First-principles data

mBEEF run on LiGaSnS₄ in I4̄, tetragonal finished: cell volume per atom = 24 A^3/atom
r2SCAN meta-GGA run on Y₂Si₃ in Fdd2, orthorhombic finished: cell volume per atom = 19 A^3/atom
HSE06 hybrid DFT run on Cd₂ZnSe₃ in Cc, monoclinic finished: cell volume per atom = 27 A^3/atom
SCAN+rVV10 run on Ta₃Nb₅Pt₂ in Amm2, orthorhombic finished: cell volume per atom = 17 A^3/atom
Stillinger-Weber (force field) run on CdHg₂SeTe₂ in I4̄m2, tetragonal finished: cell volume per atom = 32 A^3/atom
DFT (PBEsol) run on Pb₂BiNbO₆ in C2/m, monoclinic finished: cell volume per atom = 15 A^3/atom
DFT (PBEsol) run on NbSbP₂O₁₀ in P4mm, tetragonal, biaxially strained by -1.6% in the (001) plane finished: cell volume per atom = 11 A^3/atom
DFT (PBEsol) run on AgAuAl₂O₄ in P6̄m2, hexagonal, +3% strain applied along the [0001] axis finished: cell volume per atom = 11 A^3/atom
rev-vdW-DF2 run on BTe in R3m, rhombohedral finished: cell volume per atom = 21 A^3/atom
DFT (PBEsol) run on Ta₃TiV₂C₆ in P4mm, tetragonal finished: cell volume per atom = 10 A^3/atom
PET-OMAD-S (machine-learned potential) run on CoAs2 in P21/c finished: cell volume per atom = 15 A^3/atom; vs measured: volume 15.42 Å³/atom (diffraction)
r2SCAN meta-GGA run on La6N4TeS in C2/m finished: cell volume per atom = 22 A^3/atom
SCAN+rVV10 run on Mg₂PtAg in P4/mmm, tetragonal finished: cell volume per atom = 16 A^3/atom
DFT (PBEsol) run on Mg₂In₂O₅ in R3m, rhombohedral, +1.5% strain applied along the [0001] axis finished: cell volume per atom = 13 A^3/atom
DFT (PBEsol) run on SiGeSb in P3̄m1, trigonal (remark: doubtful: it relaxed to a cell whose proportions differ from the given one's by over 8%) finished: cell volume per atom = 28 A^3/atom
PET-OMat-S (machine-learned potential) run on HgHfCl₆ in R3̄, rhombohedral finished: cell volume per atom = 27 A^3/atom
HSE06+D3 run on YSeI in Pmmn, orthorhombic finished: cell volume per atom = 36 A^3/atom
DFT (PBEsol) run on TiAgZnIn in P4mm finished: cell volume per atom = 17 A^3/atom
MACE-MPA-0 (machine-learned potential) run on AlSnSe2 in I4/mcm finished: cell volume per atom = 26 A^3/atom
PET-OMat-S (machine-learned potential) run on orthorhombic caesium lead bromide in Pnma, orthorhombic, -0.8% strain applied along the [001] axis finished: cell volume per atom = 40 A^3/atom; vs measured: unstrained CsPbBr3 (Pnma): volume 39.66 Å³/atom (293 K, diffraction)
r2SCAN meta-GGA run on Rb₂LiBi in Cmcm, orthorhombic, biaxially strained by -1% in the (001) plane finished: cell volume per atom = 41 A^3/atom
DFT (PBEsol) run on Ga₅AlSb₆ in R3, rhombohedral finished: cell volume per atom = 29 A^3/atom
HSE06 hybrid DFT run on Nb₈Ag in I4/mmm, tetragonal, biaxially strained by +0.5% in the (001) plane finished: cell volume per atom = 18 A^3/atom
PBEsol+D3 run on trigonal BaSi2 in P-3m1, -1.5% biaxial strain in the (0001) plane finished: cell volume per atom = 24 A^3/atom; vs measured: unstrained BaSi2 (P-3m1): volume 25.20 Å³/atom (diffraction)
DFT (PBEsol) run on BeSiP₂ in I4̄2d, tetragonal finished: cell volume per atom = 16 A^3/atom
MACE-MPA-0 (machine-learned potential) run on Zr₂CoRh in P4/mmm, tetragonal finished: cell volume per atom = 17 A^3/atom
PET-OMAD-S (machine-learned potential) run on scheelite-type BaWO4 in I41/a finished: cell volume per atom = 17 A^3/atom
r2SCAN meta-GGA run on KHClI in Pm, at 2 GPa finished: cell volume per atom = 27 A^3/atom
r2SCAN+D4+SOC run on BiSBr in P21/m, -1.6% biaxial strain in the (100) plane finished: cell volume per atom = 30 A^3/atom; vs measured: unstrained BiSBr (Pnma): volume 26.00 Å³/atom (diffraction)
SOGGA run on K2TlI3 in Immm finished: cell volume per atom = 42 A^3/atom
DFT (PBEsol) run on Cd₂PbSTe₂ in P3m1, trigonal finished: cell volume per atom = 34 A^3/atom
r2SCAN meta-GGA run on CaCd₅P₄ in P3̄m1, trigonal finished: cell volume per atom = 22 A^3/atom